Computed values

formula & symmetry & case & functional & result & measured \\
\hline
defect chalcopyrite cadmium indium telluride & - & - & DD-r2SCANH with spin-orbit coupling & DD-r²SCANH Eg(min. direct) − Eg(fundamental) 0.00 eV & - \\
Tl₄TeO₅ & P1̄ & - & r2SCAN+rVV10 & average volume per atom 18.0 A^3/atom & - \\
CuCrHfSe₄ & Imma & - & r2SCAN & average volume per atom 21.7 A^3/atom & - \\
NaAcSiSe₄ & P2₁ & - & r2SCAN+rVV10 & formation energy per atom -1.42 eV/atom & - \\
ordered Sr₀.₅Ca₁.₅N₃ & C2/m & - & r2SCAN & net magnetic moment μ 0.00 Bohr magnetons per atom & - \\
vacancy-ordered double perovskite Rb2PdBr6 & Fm-3m & - & r2SCAN & average volume per atom 31.9 A^3/atom & volume 27.94 Å³/atom (diffraction) \\
MgTiNi₄ & F4̄3m & - & r2SCAN & mass density 6.87 g cm⁻³; cohesive energy (E_coh) 4.46 eV/atom; N(EF) 0.572 per eV per atom & - \\
Ra₂BaTeS₂ & P3̄m1 & - & the RPA on the volume (on PBEsol's orbitals) & equilibrium volume V0 within the random phase approximation (RPA) 37.71 A^3/atom & - \\
Ba₂AgSb & Fm3̄m & - & r2SCAN+rVV10 & average volume per atom 35.2 A^3/atom & - \\
HgSc₂S₄ & Fd3̄m & - & GW (G₀W₀@r2SCAN) & calculated E_gap 1.49 eV & - \\
AgFeOBr₂ & P2₁/c & - & r2SCAN+U+rVV10 & mass density 5.09 g cm⁻³; energy above the lowest-energy combination of other phases 87 meV per atom & - \\
CsLiPtSe₃ & P2₁/m & start: r²SCAN & G₀W₀@r2SCAN & lowest direct QP gap from one-shot GW starting from r2SCAN 1.84 eV; direct QP gap minus fundamental QP gap (G_0W_0 from r2SCAN) 0.33 eV & - \\